Calculations on PrRu₂Si₂(100) surface (space group Fddd) with DFT-r2SCAN yield a specific surface energy of 1.73 J m-2.

With DFT-HSE06, we obtain for Ti₄S₉ (space group R3̄m) a computed bandgap of 0.00 eV.

Calculations on beta-NaFeO2-type MgSnN₂ with DFT-HSE06 yield a computed lowest direct bandgap of 2.32 eV, a computed E_gap with SO coupling of 2.32 eV, a D_calc of 5.13 g/cm^3 and an energy above the convex hull of competing phases of -35 meV per atom. Experimentally, MgSnN2 (alloy, Fm-3m) has a band gap of 2.3 eV.

Calculations on PrOs₂(0001) surface (space group P6₃/mmc) with the study of adsorption in HSE06+D4 (starting from r2SCAN+rVV10's structures) yield a N adsorption energy (HSE06+D4) of -1.46 eV.

With DFT-r2SCAN, we obtain for β-Li₅AlO₄ a modulus of elasticity in shear of 56 GPa and a Young's modulus of 139 GPa.

Calculations on BaNiO₂ (space group Cmcm) with r2SCAN+U+rVV10 yield a modulus of elasticity in shear of 35 GPa and a Young's modulus of 94 GPa.

With DFT-r2SCAN, we obtain for Ta₃AsS₆ (space group P6₃) a computed bandgap of 0.11 eV.

Calculations on Ru₂PoTe₃ (space group R3̄) with the study of doping limits (r2SCAN+rVV10, against HSE06's band edges) yield a p-type doping limit relative to the valence band maximum of -0.17 eV and an n-type pinning energy below the CBM of -1.26 eV.

Calculations on Sr₇ZnIr₁₆O₄₈(111̄) surface (space group Cm) with DFT-r2SCAN (remark: may be polar) yield a specific surface energy of 0.83 J m-2.

Calculations on Rh₃In₅GaTe(111) surface (space group Fmm2) with DFT-r2SCAN yield a specific surface energy of 0.98 J m-2.

With DFT-r2SCAN, we obtain for FeNi₃Si₈ (space group Pm3̄m) a D_calc of 4.95 g/cm^3, an energy above the convex hull of competing phases of -30 meV per atom, a cohesive energy of 5.03 eV/atom and a total density of states (TDOS) at E_F of 0.17 per eV per atom.

Calculations on Ni₃Be₂ (space group I4/mmm) with DFT-r2SCAN yield a formation energy from the elements of -0.36 eV/atom.